Simulation summary

Task: estimate the DFT (LDA) result for ordered InP0.75As0.25 in Cm, no. 8 (under biaxial strain of +1% in the (001) plane) (remark: doubtful: the gap is so narrow that the bands may be crossed or inverted).
Answer: calculated smallest direct gap 0.054 eV

Q: What does GW (G₀W₀@PBEsol) give for FeRuS4 in P2/m, no. 10 (under biaxial strain of +0.5% in the (010) plane)?
A: The calculated smallest direct gap is 1.039 eV.

Task: estimate the HSE06@PBE result for ordered Hf0.25Zr0.75O2 in P1, no. 1 (under biaxial strain of -4.5% in the (001) plane, other dimensions fixed).
Answer: calculated smallest direct gap 6.186 eV

Q: What does DFT-PBE give for AlBiLa2O6 in P-6m2, no. 187?
A: The calculated smallest direct gap is 2.870 eV.

Task: estimate the DFT-PBE result for ordered AlP0.8As0.2 in I-4m2, no. 119.
Answer: calculated smallest direct gap 1.656 eV

Q: What does B3LYP give for Ti2CaBaO6 in Fm-3m, no. 225?
A: The calculated smallest direct gap is 3.664 eV.

Task: estimate the DFT-PBEsol result for NbTaO5 in Cm, no. 8 (+2.25% [100]/[010] shear strain).
Answer: calculated smallest direct gap 2.665 eV

Q: What does DFT-PBEsol give for Al2GaScN4 in P3m1, no. 156 (under biaxial strain of -0.75% in the (0001) plane)?
A: The calculated smallest direct gap is 2.990 eV.

Task: estimate the GLLB-SC result for ordered Hf0.75Zr0.25O2 in P-42m, no. 111 (-3% strain along [001], no Poisson relaxation).
Answer: calculated smallest direct gap 7.305 eV

Task: estimate the DFT-PBEsol result for vacancy-ordered double perovskite cesium tellurium chloride.
Answer: calculated smallest direct gap 2.773 eV

Q: What does DFT-PBEsol give for InLiBa2O4 in P4/mmm, no. 123?
A: The calculated smallest direct gap is 1.870 eV.

Q: What does HSE06@PBE give for ordered Sn0.25Si0.75C in P-43m, no. 215 (-2.4% uniaxial deformation along [111])?
A: The calculated smallest direct gap is 2.418 eV.

Task: estimate the GW (G₀W₀@PBE) result for ordered WS1.5Se0.5 in P3m1, no. 156.
Answer: calculated smallest direct gap 1.906 eV

Q: What does DFT (r2SCAN) give for AlGa3O6 in R3?
A: The calculated smallest direct gap is 4.383 eV.
Experimentally, Al0.5Ga1.5O3 (alloy, monoclinic beta, C2/m) has a band gap of 5.15 eV (film, XPS energy loss onset).

Task: estimate the PBE0@PBE result for SnGeSi4N8 in Pm, no. 6 (under biaxial strain of -1% in the (001) plane).
Answer: calculated smallest direct gap 4.876 eV

Task: estimate the hybrid DFT (HSE06) result for HfSiC2 in P3m1, no. 156 (constrained to the TiSiC2 lattice).
Answer: calculated smallest direct gap 1.987 eV